Calculated properties

We ran r2SCAN+rVV10 on LaBr4O4Cl (space group Pc) and found that its net magnetic moment is 0.00 μB per atom.
We ran r2SCAN+rVV10 on LaTeCl (space group Pnma) and found that its density is 5.92 g/cm³, its energy above competing phases is -28 meV/atom and its cohesive energy is 5.05 eV/atom.
We ran r2SCAN+rVV10 on ZnLi2SiO4 (space group Pc) and found that its calculated band gap is 4.65 eV.
We ran HSE06 hybrid DFT on YBiP2O8 (space group I-4m2) and found that its calculated least direct gap is 6.25 eV.
We ran r2SCAN+rVV10 on Hf2SrN3 (space group P-3m1) and found that its density is 10.23 g/cm³, its energy above competing phases is -19 meV/atom, its cohesive energy is 6.76 eV/atom and its states at Fermi level is 0.20 per eV per atom.
When Cu2CaNaP2 (space group P-3m1) is calculated with anisotropic Eliashberg theory in r2SCAN, the superconducting temperature by anisotropic Eliashberg theory in r2SCAN is 0.0 K.
When Rb2SeI2Br4 (space group I4/m) is calculated with r2SCAN+rVV10, the formation energy is -0.96 eV per atom.
When tetradymite-type Hf2PTe2 (space group R-3m) is calculated with optB86b-vdW, the density is 8.77 g/cm³, the energy above competing phases is -23 meV/atom and the states at Fermi level is 0.34 per eV per atom.
When CaZnGe (space group P63/mmc) is calculated with GGA-PBEsol, the phonon-limited resistivity at 300 K along the best direction is 48.19 μΩ cm, the ratio of the highest to the lowest resistivity by direction is 4.63, the phonon-limited resistivity at 77 K by Ziman's formula is 12.38 μΩ cm, the rise of the phonon-limited resistivity with temperature at 300 K is 0.35 % per K, the Drude lifetime of the electrons at 300 K is 24.2 fs and the plasma energy in PBEsol is 1.76 eV.
We ran r2SCAN, of the electrons alone, at long wavelengths on Na3LuF6 (space group Cm) and found that its birefringence is 0.022 and its refractive index is 1.422.
When K2O2 (space group Immm) is calculated with a learned potential, harmonic, on a structure that the potential relaxed and DFT didn't, the lowest optical phonon at Γ (negative if imaginary) by a learned potential is 145 cm⁻¹, the highest phonon at Γ without the LO shift by a learned potential is 790 cm⁻¹, the lowest phonon among the waves that double the cell (negative if imaginary) by a learned potential is 58 cm⁻¹, the most imaginary phonon (negative, or 0 if there is none) by a learned potential is 0 cm⁻¹, the top of the phonon spectrum by a learned potential is 796 cm⁻¹ and the mean phonon frequency by a learned potential is 236 cm⁻¹. In the lab, K2O2 (Cmce) shows a highest zone-centre phonon of 762 cm⁻¹ (powder, Raman).
When InScRb2O4 (space group P-3m1) (carriers: electrons) is calculated with PBEsol, with HSE06's band energies, the electron mobility from full matrix elements, along the best axis is 78 cm²/(V s), the electron mobility in the basal plane, where the crystal is tetragonal, trigonal or hexagonal is 78 cm²/(V s), the electron mobility along c, where the crystal is tetragonal, trigonal or hexagonal is 25 cm²/(V s), the weighted electron mobility, the mobility times the density-of-states mass to the power 3/2 is 23 cm²/(V s), the momentum relaxation time of electrons is 17 fs and the electrons' density-of-states mass on HSE06's bands is 0.52 mₑ.
We ran HSE06 hybrid DFT on In5P3S2Br2 (space group Imm2) and found that its calculated band gap is 1.85 eV.
We ran r2SCAN meta-GGA on cubic double perovskite ReMgBa2O6 and found that its mean ε2 of the transitions between bands from 800 to 2500 nm is 0.2, its mean absorption of a small sphere in water from 700 to 1350 nm is 0.5 μm² per μm³ and its mean absorption of a small sphere in water from 400 to 700 nm is 0.6 μm² per μm³.
When Ga2CaP2 (space group P63/mmc) is calculated with r2SCAN meta-GGA, the mean electron effective mass is 0.35 electron masses.
We ran r2SCAN meta-GGA on BiAg2Cs (space group R-3m) and found that its net magnetic moment is 0.00 μB per atom.
When GaIn4Hg6 (space group P4/mmm) is calculated with r2SCAN meta-GGA, the density is 10.35 g/cm³, the energy above competing phases is 60 meV/atom, the cohesive energy is 1.34 eV/atom and the states at Fermi level is 0.40 per eV per atom.
When Cd2K (space group Imma) is calculated with linear response in PBEsol, the electron-phonon coupling λ is 0.45.
When KClF (space group I4/mmm) is calculated with r2SCAN+rVV10, the volume is 21.2 Å³ per atom.
We ran isotropic Eliashberg theory in r2SCAN on Sn4P3S (space group Pm-3m) and found that its superconducting temperature by isotropic Eliashberg theory in r2SCAN is 7.6 K.
When AgKCl2 (space group R-3m) is calculated with r2SCAN meta-GGA, the volume is 25.4 Å³ per atom.
We ran linear response in r2SCAN on ThPtSi3 (space group I4mm) and found that its electron-phonon coupling λ in r2SCAN is 0.55.
We ran r2SCAN+D4, for the best-conducting or the mean polarisation on CdI3 (space group Pmmn) and found that its energy of the lowest plasmon for the best-conducting or the mean polarisation is 2.17 eV.
When Sc3N2S (space group P-3m1) is calculated with r2SCAN meta-GGA, the resistivity at 300 K of a square wire 8 nm wide in r2SCAN is 26.5 μΩ cm.